With r2SCAN+rVV10, we obtain for TlSbSe2 in P-1 a formation energy of -0.38 eV per atom. Calculations on CaWO4 in I41/a with HSE06 yield a formation energy of -2.67 eV per atom. Experiment gives it a formation enthalpy of -1645 kJ/mol (298 K, Barin's thermochemical tables). With r2SCAN+rVV10, we obtain for Cs2HgSiO4 in C2, no. 5 a formation energy of -1.99 eV per atom. With r2SCAN, we obtain for LuPtGe in P-62m a formation energy of -1.10 eV per atom. Calculations on Eu2OCl2 in P-3m1, no. 164 with PBE yield a formation energy of -2.44 eV per atom. With r2SCAN, we obtain for NaLuMnSc2F12 in P1 a formation energy of -3.87 eV per atom. Calculations on Lu2MgSnO6 in R3 with r2SCANh yield a formation energy of -3.06 eV per atom. With HSEsol, we obtain for Cs3TlAt2I2 in Fm-3m, no. 225 a formation energy of -1.33 eV per atom. Calculations on Ca2N in R-3m, no. 166 with r2SCAN+rVV10 yield a formation energy of -0.93 eV per atom. Calculations on NaMoF4 in I41md, no. 109 with r2SCAN yield a formation energy of -2.75 eV per atom. Calculations on FeV3O6 in R3, no. 146 with r2SCAN+U yield a formation energy of -2.32 eV per atom. With r2SCAN, we obtain for GdMg3Hg4 in Im-3m, no. 229 a formation energy of -0.30 eV per atom. With r2SCAN, we obtain for Rb2BeMnF6 in Fm-3m, no. 225 a formation energy of -3.03 eV per atom. Calculations on Ba2CuO2F2 in I4/mmm with r2SCAN yield a formation energy of -2.85 eV per atom. Calculations on Sr4GeSb4 in P-43n with r2SCAN yield a formation energy of -1.02 eV per atom. With r2SCAN, we obtain for Ta2W in I4/mmm, no. 139 a formation energy of -0.08 eV per atom.